Calculations on the (100) surface of MnZnF2Cl2 [Cmmm] (6.8 Å film) with GGA-PBEsol yield a mean nearest-neighbour distance of 2.121 Å, a geometric slab thickness excluding atomic radii of 6.166 Å and a shortest interatomic distance d_min of 1.960 Å.
When MoSe2 (R3m) is measured, the optical gap is 1.54 eV (nanostructure, 1 layer, photoluminescence). Calculations on a 2D form of 3R-molybdenum(IV) selenide [R3m] (1-layer) with HSE06@PBE yield a calculated electronic band gap of 2.10 eV.
Calculations on the (010) surface of HfWO4 [Cmmm] (10.4 Å film) with GGA-PBEsol yield a work function φ of 3.42 eV.
Calculations on AgCuAl₂ [P2/m] with GGA-PBEsol yield a mean density of states in a window of roughly ±0.4 eV centred on EF of 0.346 states/eV per atom.
With PW91, we obtain for a thin film exposing the (010) face of ordered W₀.₅Mo₀.₅Si₂ (~8 Å slab cut parallel to {001} of the tetragonal parent structure, with Ge occupying the outermost Si sites) (remark: doubtful) a mean density of states in a window of roughly ±0.2 eV centred on EF of 0.544 states/eV per atom.
Calculations on a GaAlO₃(0001) slab [R-3] (thickness t = 8.9 Å) with PBE0@PBE yield a CBM depth below vacuum of 2.22 eV.
With GGA-PBEsol, we obtain for a Cu(Ir) center in Zr₂Ir [I4/mcm] (on 1 of 8 sublattice sites) an energy of substitution of 1.60 eV.
With GGA-PBEsol, we obtain for a neutral As-on-P antisite in In2GaPAs2 [Imm2] (30-atom cell) an average outward movement of the atoms coordinating the defect site of 0.069 Å and a max. displacement of host atoms of 0.076 Å.